Computed values

Experiment gives unstrained ZrCoBi (F-43m) a thermal conductivity of 16.2 W/(m K) (polycrystal, 98.1% dense, 295 K, less the electrons' part, laser flash).
Q: What does r²SCAN give for half-Heusler ZrCoBi (+2% uniaxial strain along [110])?
A: The lowest optical phonon at the zone centre (negative if imaginary) is 170.6 cm⁻¹, the mean lattice thermal conductivity at 300 K is 16.25 W/(m K) and the mean lattice thermal conductivity at 300 K with a single isotope of each element is 16.59 W/(m K).

Task: estimate the HSE06 result for KIrTe2 [P-3m1, trigonal].
Answer: lowest optical phonon at the zone centre (negative if imaginary) 88.33 cm⁻¹

Task: estimate the PBEsol result for ordered HgS0.25Se0.5Te0.25 [R3m, rhombohedral].
Answer: lowest optical phonon at the zone centre (negative if imaginary) 17.19 cm⁻¹

In the lab, Lu2Si2O7 (C2/m) shows a refractive index of 1.74 (Ce-doped).
Q: What does r²SCAN give for Lu2Si2O7 [C2/m] (at 4 GPa)?
A: The lowest optical phonon at the zone centre (negative if imaginary) is 89.94 cm⁻¹, the mean electronic relative permittivity is 3.116 and the long-wavelength refractive index (mean over directions) is 1.765.

Q: What does LDA give for rock salt PbSe (+4.5% shear strain between [110] and [001])?
A: The lowest optical phonon at the zone centre (negative if imaginary) is 58.42 cm⁻¹.

Task: estimate the PBEsol result for PbSiS4 [I-4, tetragonal].
Answer: lowest optical phonon at the zone centre (negative if imaginary) 73.50 cm⁻¹

Task: estimate the SevenNet-0 (machine-learned potential) result for Ba2LaFeO6 [Fm-3m, cubic] (remark: not the ground state).
Answer: lowest optical phonon at the zone centre (negative if imaginary) 31.20 cm⁻¹

Task: estimate the vdW-DF-cx result for BaAu2Si2 [I4/mmm, tetragonal].
Answer: lowest optical phonon at the zone centre (negative if imaginary) 48.52 cm⁻¹

Q: What does PET-OMAD-S (machine-learned potential) give for Li4BaP2 [R-3m, rhombohedral]?
A: The lowest optical phonon at the zone centre (negative if imaginary) is 90.49 cm⁻¹, the mean lattice thermal conductivity at 300 K is 3.000 W/(m K), the lattice thermal conductivity across the c axis at 300 K is 3.115 W/(m K), the lattice thermal conductivity along the c axis at 300 K is 2.769 W/(m K) and the mean lattice thermal conductivity at 300 K with a single isotope of each element is 3.039 W/(m K).

Q: What does PET-OMat-S (machine-learned potential) give for V3CN2 [Immm, orthorhombic]?
A: The lowest optical phonon at the zone centre (negative if imaginary) is 129.4 cm⁻¹.

Task: estimate the PET-MAD-S 1.6 (machine-learned potential) result for RbKCdO2 [I4mm, tetragonal].
Answer: lowest optical phonon at the zone centre (negative if imaginary) 62.39 cm⁻¹, mean lattice thermal conductivity at 300 K 1.546 W/(m K), lattice thermal conductivity across the c axis at 300 K 1.476 W/(m K), lattice thermal conductivity along the c axis at 300 K 1.688 W/(m K) and mean lattice thermal conductivity at 300 K with a single isotope of each element 1.553 W/(m K)

Q: What does PBEsol give for OsRuSb4 [P2/m, monoclinic]?
A: The lowest optical phonon at the zone centre (negative if imaginary) is 91.19 cm⁻¹.